DFT results

Crystal, Space group, System, Theory, Remark, Result, experiment
Hf3CN2, P-3m1, +2% strain applied along the [0001] axis, DFT (LDA), -, mean transverse normal strain -0.524 %, -
La3PbN, Pm-3m, P = 1 GPa, DFT-r2SCAN, -, density of states N(E) averaged over approximately E_F ± 0.2 eV 0.654 states/eV per atom, -
LiGaAsCl, I212121, under biaxial strain of +1% in the (010) plane, PET-MAD-S 1.6+D3(BJ) (machine-learned potential), -, lowest optical phonon frequency at Γ (imaginary shown as negative) 73.40 cm⁻¹, -
Hg3Zn5S8, Pm, -, DFT (LDA), -, CBM effective mass 0.11 m_e, -
Mg2AsF, R-3m, at 10 GPa, DFT-PBEsol, -, atomic volume 14.4 Å³ per atom, -
LiAlTi2O6, P4/mmm, -, SevenNet-0 (machine-learned potential), without LO-TO splitting, highest phonon wavenumber at q = 0 (without LO–TO splitting) 828 cm⁻¹, -
C14 TiFe2, -, -, EAM (force field), -, atomic volume 13.3 Å³ per atom, volume = 13.00 Å³/atom (diffraction)
MoAg, Cmmm, "biaxially strained by +2% in the (100) plane, cell otherwise fixed", DFT-PBE, -, lowest optical phonon frequency at Γ (imaginary shown as negative) 69.37 cm⁻¹, -
VW2MoSi8, P2/m, under biaxial strain of -2% in the (010) plane, DFT-r2SCAN, -, atomic volume 12.8 Å³ per atom, -
Mg4Zn3O7, R-3m, +2.25% strain applied along the [0001] axis, DFT-PBEsol, -, CBM effective mass 0.28 m_e, -
Bi2Sb4SeTe8, Cm, -, r²SCAN+rVV10, -, direction-averaged hole mass m_h (harmonic mean) 0.154 m_e, -
SrCdSn2O6, R3, -, DFT-PBEsol, -, atomic volume 13.8 Å³ per atom, -
La2ScYO6, P21/c, -, DFT-r2SCAN, without LO-TO splitting, highest phonon wavenumber at q = 0 (without LO–TO splitting) 635 cm⁻¹, -
Sn2BiNbO6, P4/mmm, -, DFT-PBE, -, density of states N(E) averaged over approximately E_F ± 0.2 eV 0.225 states/eV per atom, -
SnSiC2, P63mc, -, PBE+D3, -, calculated bandgap energy 1.68 eV, -
monoclinic WP2, -, -0.8% strain applied along the [010] axis, DFT-PBEsol, -, atomic volume 14.4 Å³ per atom, unstrained WP2 (C2/m): volume = 14.60 Å³/atom (diffraction)
Nb2SiC, P4/mmm, -, DFT-PBE, -, Debye temperature from elastic constants 558.7 K, -
ScAlO3, R3c, -, PW91, without LO-TO splitting, highest phonon wavenumber at q = 0 (without LO–TO splitting) 682 cm⁻¹, -
TaAs, P63mc, -, DFT-PBE, -, atomic volume 20.5 Å³ per atom, -
Mo2IrCu, Pmm2, P = 8 GPa, revTPSS, -, DOS at the Fermi level 0.652 states/eV per atom; average band velocity magnitude at E_F 4.207 10⁵ m/s, -
Na3CuI4, R-3m, -, PET-OMat-S (machine-learned potential), -, enthalpy of formation -1.00 eV/atom, -
BiSbO4, P21/c, -, PBE+D3(BJ), -, direction-averaged hole mass m_h (harmonic mean) 1.252 m_e, -
Sr6SiGeO2, Pmma, Pmma order with 33% unlike pairs, MACE-MPA-0 (machine-learned potential), -, enthalpy of formation -1.43 eV/atom, -
W6PtAg, Pm-3, -, DFT-PBEsol, -, ρ_calc 18.71 g/cm³; mean distance to the closest neighbouring atom 2.564 Å; unit-cell parameter a 4.997 Å; avg. NN distance at the Ag site (12 neighbors) 2.796 Å, -